{"formula": "Xe", "sg": "Im-3m", "case": "under 1 GPa pressure", "xc": "HSE06+D3", "calculated band gap [eV]": 7.44, "measured": "Xe (Fm-3m) at ambient pressure: band gap = 9.3 eV (exciton series limit in absorption and reflection)"}
{"formula": "Ga5Bi2AsSb2", "sg": "I-4m2", "xc": "PET-OMat-S (machine-learned potential)", "bulk modulus [GPa]": 41}
{"formula": "Mg2SnS4", "sg": "I-42m", "case": "+3.6% biaxial strain in (100), no Poisson relaxation", "xc": "r2SCAN", "energy relative to the unstrained cell [meV/atom]": 13.50, "mean in-plane stress, positive in tension [GPa]": 2.314}
{"formula": "Rh4Ir2In2BC", "sg": "I4/mmm", "xc": "PET-OMat-S (machine-learned potential)", "remark": "without LO-TO splitting", "top optical phonon [cm-1]": 780}
{"formula": "molysite (FeCl3)", "sg": "R-3", "xc": "r²SCAN+rVV10", "remark": "not the ground state", "largest spin moment on one atom [μB]": 3.989, "measured": "ordered moment = 4.3 μB (for Fe, 4.2 K)"}
{"formula": "Mg4S2SeTe", "sg": "P-4m2", "xc": "r2SCAN", "mean electron mass [m_e]": 0.28}
{"formula": "Ni3Al", "sg": "Cmmm", "xc": "MS-B86bl", "calculated band gap [eV]": 0.00, "measured": "Ni3Al (Cu3Au type, Pm-3m): band gap = 0 eV (a metal, no gap)"}
{"formula": "BaZrPd2Sb2", "sg": "P-3m1", "xc": "MS-PBEl", "energy of formation [eV/atom]": -0.96}
{"formula": "C4H6N2Te2Si", "sg": "Pmmn", "case": "at 1 GPa", "xc": "r²SCAN+D3(BJ)", "volume [Å³/atom]": 14.7}
{"formula": "La2Ru2GaSi", "sg": "P4mm", "case": "fixed La2Ru2SnSi cell", "xc": "OFR2", "calculated band gap [eV]": 0.00}
{"formula": "C2I4O2Pt2", "sg": "C2/c", "case": "-2.25% biaxial strain in (001), no Poisson relaxation", "xc": "r²SCANh", "calculated smallest direct gap [eV]": 2.486}
{"formula": "Mg2BeCd3Te6", "sg": "P3m1", "case": "-1.5% biaxial strain in (0001), no Poisson relaxation", "xc": "LDA", "calculated band gap [eV]": 0.95}
{"formula": "Bi2O2Se", "sg": "I4/mmm", "case": "-1.5% uniaxial strain along [100]", "xc": "OFR2", "remark": "doubtful: the result may have an error that comes from the set-up or the analysis", "mean electron mass [m_e]": 0.17, "measured": "unstrained Bi2O2Se (tetragonal anti-ThCr2Si2 type, I4/mmm): electron mass = 0.17 m_e (single crystal, in the basal plane, Shubnikov-de Haas)"}
{"formula": "Na2BeSnP2", "sg": "P3m1", "xc": "N12", "lowest optical phonon at the zone centre (negative if imaginary) [cm⁻¹]": 55.09, "mean electronic relative permittivity": 9.040, "long-wavelength refractive index (mean over directions)": 3.007}
{"formula": "Mg2Hf2Ti", "sg": "I4/mmm", "xc": "r2SCAN", "energy of formation [eV/atom]": 0.02}
{"formula": "U2Rh2Sn", "sg": "P4/mbm", "case": "+3% isotropic strain within the (001) plane", "xc": "r2SCAN", "density of states within about 0.2 eV of the Fermi level [states/eV per atom]": 1.249, "spin polarisation near the Fermi level [%]": 47.37, "largest spin moment on one atom [μB]": 1.787, "measured": "unstrained U2Rh2Sn (P4/mbm): ordered moment = 0.5 μB (single crystal, for U, single-crystal neutron diffraction)"}
{"formula": "Ti3Sn", "sg": "Pm-3m", "xc": "r2SCAN", "remark": "doubtful", "mean Fermi velocity [10⁵ m/s]": 1.896}
{"formula": "NiCo4Ge2", "sg": "R-3m", "case": "-0.75% biaxial strain in the (0001) plane", "xc": "PBEsol", "net moment [μB/atom]": 0.27}
{"formula": "Nb5W4", "sg": "I4/mmm", "xc": "r2SCAN", "lattice constant a [Å]": 9.731, "lattice constant c [Å]": 3.224, "density [g/cm³]": 13.05, "mean distance to the nearest neighbour [Å]": 2.773}
{"formula": "SrNbSe3", "sg": "Pm-3m", "xc": "TM", "volume [Å³/atom]": 25.9}
{"formula": "LaZnAlGaPb", "sg": "P4mm", "xc": "PET-OMAD-S (machine-learned potential)", "remark": "doubtful: it relaxed to a cell whose proportions differ from the given one's by over 8%; without LO-TO splitting", "top optical phonon [cm-1]": 319}
{"formula": "Ni3Al4", "sg": "R-3m", "xc": "MACE-MPA-0 (machine-learned potential)", "elastic constant C11 [GPa]": 93.36, "elastic constant C12 [GPa]": 98.22, "elastic constant C13 [GPa]": 86.14, "elastic constant C33 [GPa]": 144.5, "elastic constant C44 [GPa]": 50.12}
{"formula": "PbFCl-type NdSF", "xc": "PBEsol", "calculated band gap [eV]": 0.30, "measured": "optical gap = 2.6 eV (tetragonal, PbFCl type, diffuse reflectance)"}
{"formula": "Na3TaF8", "sg": "C2/c", "xc": "GW (G0W0 from PBE)", "calculated smallest direct gap [eV]": 9.082}
{"formula": "NpSi3", "sg": "P4/mmm", "xc": "r2SCAN", "energy of formation [eV/atom]": -0.29}
{"formula": "β-tetrathiafulvalene (C6H4S4)", "case": "under 4.5 GPa pressure", "xc": "rVV10", "remark": "doubtful: the cell isn't fully relaxed", "mean electron mass [m_e]": 2.08}
{"formula": "ordered MgZr0.5Hf0.5N2", "sg": "P2/m", "xc": "PET-OMat-S (machine-learned potential)", "bulk modulus [GPa]": 175}
{"formula": "BaMgF4", "sg": "Cmcm", "case": "uniaxially strained by +1% along [010]", "xc": "r2SCAN", "energy relative to the unstrained cell [meV/atom]": 0.105, "uniaxial stress, positive in tension [GPa]": 0.763}
{"formula": "Kr", "sg": "R-3m", "case": "under 8 GPa pressure", "xc": "LDA", "calculated band gap [eV]": 7.21, "measured": "Kr (Fm-3m) at ambient pressure: band gap = 11.6 eV (exciton series limit in absorption and reflection)"}
{"formula": "La2Pt8NiPd", "sg": "P-6m2", "xc": "r2SCAN", "lattice constant a [Å]": 5.396, "lattice constant c [Å]": 8.657, "density [g/cm³]": 15.24, "mean distance to the nearest neighbour [Å]": 2.716}
{"formula": "S", "sg": "P-1", "case": "at 1 GPa", "xc": "rev-vdW-DF2", "remark": "doubtful", "mean electron mass [m_e]": 1.01}
{"formula": "Co2PtNi2Al5", "sg": "I4mm", "xc": "PBEsol", "density of states within about 0.4 eV of the Fermi level [states/eV per atom]": 0.550, "spin polarisation near the Fermi level [%]": -0.42, "largest spin moment on one atom [μB]": 0.129, "energy relative to the P4mm order with 9% unlike pairs [meV/atom]": 13.68}